{"formula": "ordered LiIn0.5Ga0.5S0.5Se1.5", "sg": "No. 1", "xc": "PET-OMat-S (machine-learned potential)", "enthalpy of formation [eV atom⁻¹]": -0.9}
{"formula": "Pt7Ge", "sg": "Fm-3m", "xc": "LDA", "remark": "doubtful: it includes the strain energy of another functional's geometry", "enthalpy of formation [eV atom⁻¹]": -0.1}
{"formula": "AsSeBr", "sg": "P63mc", "xc": "rev-vdW-DF2", "enthalpy of formation [eV atom⁻¹]": -0.4}
{"formula": "In4AlN3As2", "sg": "Cm", "case": "+1% uniaxial strain along [010]", "xc": "r2SCAN+D3(BJ)", "DOS within ~0.2 eV of EF [states/eV per atom]": 0.057}
{"formula": "Ga4Al2PSb5", "sg": "No. 156", "case": "+2.25% uniaxial strain along [1-100], other dimensions held", "xc": "HSE", "theoretical smallest valence-to-conduction band gap at the same k-point [eV]": 0.283}
{"formula": "Sr2TiBiSe6", "sg": "No. 148", "xc": "HSE", "remark": "doubtful: it includes the strain energy of another functional's geometry", "enthalpy of formation [eV atom⁻¹]": -1.2}
{"formula": "C4H6N4O3S2", "sg": "No. 2", "case": "at 2 GPa", "measured": "C4H6N4O3S2 (P-1) at ambient pressure: volume = 10.81 Å³/atom (100 K, diffraction)", "xc": "PET-MAD-S 1.6+D3(BJ) (machine-learned potential)", "average volume per atom [A^3/atom]": 9}
{"formula": "BaPt2Ge", "sg": "No. 194", "xc": "SevenNet-l3i5 (machine-learned potential)", "second-order elastic constant C44 [GPa]": 12.15, "ν_VRH": 0.398, "polycrystalline longitudinal sound velocity [km/s]": 3.317, "polycrystalline shear wave velocity [km/s]": 1.365, "elastic-constant Debye temperature TD [K]": 158.4}
{"formula": "YTaN2O", "sg": "No. 46", "xc": "GGA-PBEsol", "frequency of the lowest Γ-point optical mode (negative values denote imaginary frequencies) [cm⁻¹]": 79.40, "ε∞ (isotropic average)": 10.35, "static refractive index n(0) averaged over directions": 3.218}
{"formula": "Cu12Zn3Sn", "sg": "P4/mmm", "xc": "r²SCAN", "DOS within ~0.4 eV of EF [states/eV per atom]": 0.272}
{"formula": "CuAlTe2 (copper aluminium ditelluride)", "sg": "No. 122", "measured": "band gap = 2.06 eV", "xc": "HSE", "theoretical electronic band gap [eV]": 2.2}
{"formula": "Ta2FeIr2NiZn2", "sg": "No. 115", "xc": "LDA", "DOS within ~0.2 eV of EF [states/eV per atom]": 0.463}
{"formula": "FePd4", "sg": "No. 87", "case": "spins up-up-down", "xc": "v2-sregTM", "net spin moment [Bohr magnetons per atom]": 0.3}
{"formula": "CaGe2S3", "sg": "No. 164", "xc": "r²SCAN", "average volume per atom [A^3/atom]": 21}
{"formula": "YInMn2O7", "sg": "No. 74", "xc": "evGW0@r2SCAN", "theoretical electronic band gap [eV]": 3.2}
{"formula": "Rh2Co3", "sg": "No. 139", "xc": "OFR2", "net spin moment [Bohr magnetons per atom]": 1.1}
{"formula": "V3GeN2", "sg": "P63/mmc", "case": "on the lattice of Ti3GeN2", "xc": "r²SCAN", "remark": "doubtful", "avg. NN distance rNN [Å]": 2.175, "V-site bond distance averaged over the first neighbor shell [Å]": 2.088}
{"formula": "Ag2CuSn", "sg": "No. 123", "xc": "GGA-PBEsol", "second-order elastic constant C13 [GPa]": 88.53, "second-order elastic constant C33 [GPa]": 142.3, "second-order elastic constant C44 [GPa]": 31.93, "ν_VRH": 0.377, "polycrystalline longitudinal sound velocity [km/s]": 3.876, "polycrystalline shear wave velocity [km/s]": 1.722}
{"formula": "Ta2MoS4Se2", "sg": "No. 187", "case": "-3% biaxial strain in the (0001) plane", "xc": "rev-vdW-DF2", "DOS within ~0.2 eV of EF [states/eV per atom]": 0.574, "strain-induced change in total energy [meV atom⁻¹]": 28.77, "⟨σ∥⟩ (tension positive) [GPa]": -7.896}
{"formula": "V5Se4", "sg": "No. 87", "case": "+1.5% biaxial strain in the (001) plane", "xc": "PET-MAD-S 1.6 (machine-learned potential)", "average volume per atom [A^3/atom]": 16}
{"formula": "Pd2CuGe", "sg": "No. 225", "xc": "SevenNet-l3i5 (machine-learned potential)", "enthalpy of formation [eV atom⁻¹]": -0.3}
{"formula": "TaNbVO6", "sg": "No. 8", "case": "spins parallel", "xc": "r²SCAN", "maximum site-projected spin moment [μ_B]": 2.082}
{"formula": "ordered Ti2In0.5Ga0.5C", "sg": "No. 166", "xc": "HSE", "enthalpy of formation [eV atom⁻¹]": -0.8}
{"formula": "TlNbF8", "sg": "No. 38", "xc": "G0W0+BSE", "Eb^exc of the direct-exciton ground state [eV]": 1.123, "real part of the complex refractive index at 589 nm with excitonic effects": 1.687}